crystal; space group; system; functional; remark; result; experiment
orthorhombic oxygen difluoride; Pnma; -; HSE06+D3; -; net magnetic moment 0.00 μB per atom; -
monoclinic ZrMoO5 (zirconium molybdenum oxide); C2/c; -; DD-r2SCANH with spin-orbit coupling; -; excess of the least direct gap over the band gap by DD-r2SCANH 0.04 eV; -
triclinic Na4Ge2Se5; P-1; -; r2SCAN+rVV10; -; volume 24.6 Å³ per atom; -
rhombohedral MgB9N; R-3m; -; HSE; -; computed band gap 2.39 eV; -
Mg2Ga2Se4S; P-3m1; -; the RPA on parting layers (on PBEsol's orbitals, with r2SCAN+rVV10's spacing and relaxation); -; exfoliation energy by the RPA 13.7 meV/Å²; -
Pd3Bi2S2; I213; (310) surface; r2SCAN+rVV10; -; surface energy 0.87 J/m²; -
triclinic tin(II) thiocyanate; P-1; -; HSE; -; computed band gap 3.16 eV; optical gap 3.37 eV (powder, diffuse reflectance)
tetragonal NdIr2Si2 (neodymium iridium silicide); P4/nmm; (001) face; the study of adsorption in HSE06 (starting from r2SCAN's structures); -; "adsorption energy of H by HSE06 -0.843 eV; adsorption energy of CO by HSE06 -2.36 eV; adsorption energy of H less that of CO by HSE06 1.52 eV"; -
beta-NaFeO2-type magnesium silicon nitride; -; -; r²SCAN; -; "shear modulus 114 GPa; Young's modulus 284 GPa"; shear modulus 113 GPa (powder), Young's modulus 281 GPa (ceramic)
orthorhombic TaNiP2 (tantalum nickel phosphide); Pnma; -; r²SCAN; -; net magnetic moment 0.00 μB per atom; -
cubic GdRh intermetallic; Pm-3m; -; r²SCAN; -; volume 20.5 Å³ per atom; volume 20.27 Å³/atom (diffraction)
monoclinic nickel tungstate; P2/c; (010) face; r2SCAN+U; -; ionization potential 6.96 eV; -
trigonal Te2Se; P3m1; -; HSE; -; computed band gap 0.71 eV; -
monoclinic silica; C2/m; B interstitial (B_i); r²SCAN; with the framework broken; binding energy of one added B atom -3.63 eV; -
Sr16V12O39; P-1; -; r2SCAN+U; -; volume 12.5 Å³ per atom; -
indium arsenide; -; N interstitial (N_i); the study of a defect (r2SCAN+rVV10, against HSE06's band edges); -; "defect's formation energy in mid-gap, under the growth that favours it 3.86 eV; interstitial's formation energy in mid-gap, from its element 2.83 eV"; -
Sr3AlSb3; Cmce; -; r2SCAN+rVV10; -; net magnetic moment 0.00 μB per atom; -
orthorhombic Hf2TiN (hafnium titanium nitride); Immm; (105) face; r2SCAN+rVV10; -; work function 3.44 eV; -
cubic La31Sb (lanthanum antimonide); Pm-3m; -; r²SCAN; -; formation energy -0.07 eV per atom; -
orthorhombic InAsSe; Pnma; -; r2SCAN+rVV10; -; volume 26.5 Å³ per atom; -
orthorhombic rhenium dioxide trifluoride; Cmce; -; G₀W₀@r2SCAN, before the exciton; -; computed band gap by G0W0, before the exciton 7.16 eV; -
triclinic TlTi8Nb8Sb7O48; P1; -; r²SCAN; -; net magnetic moment 0.00 μB per atom; -
HfTiCN; R3m; -; r²SCAN; -; net magnetic moment 0.00 μB per atom; -
B1 silver fluoride; -; (100) face; r²SCAN; -; ionization potential 5.63 eV; -
monoclinic Li5GaGe2O8; P21; -; r²SCAN; -; "density 3.63 g/cm³; energy above competing phases 20 meV/atom; cohesive energy 4.71 eV/atom"; -
monoclinic Cu2InO4 (copper indium oxide); C2/m; -; r²SCAN; -; "density 6.30 g/cm³; energy above competing phases 216 meV/atom; cohesive energy 3.97 eV/atom; states at Fermi level 0.28 per eV per atom"; -
orthorhombic Zr4ON3; Cmmm; -; r²SCAN; -; "shear modulus 129 GPa; Young's modulus 328 GPa"; -
tetragonal TiSn2O6 (titanium tin oxide); P42/mnm; -; an optimally tuned hybrid (PBE-based, with a spin-orbit correction); -; computed excess of the least direct gap over the band gap, by the optimally tuned hybrid 0.00 eV; -
1T-titanium diselenide; -; -; rev-vdW-DF2; -; "density 5.30 g/cm³; energy above competing phases -32 meV/atom; states at Fermi level 0.32 per eV per atom"; density 5.26 g/cm³ (hexagonal)
Ba16PbCo15O48; P-1; -; r2SCAN+U; the magnetic order is undecided; "largest atomic moment 0.96 μB; magnetisation 0.03 T; lead of parallel spins over the best other order -4 meV per magnetic atom"; -
monoclinic Li16Ta15SbO48; Cm; -; r2SCANh; -; volume 10.1 Å³ per atom; -
monoclinic ordered MgPbAs1.5P0.5; C2; (001) face; r2SCAN+rVV10; may be polar; surface energy 0.70 J/m²; -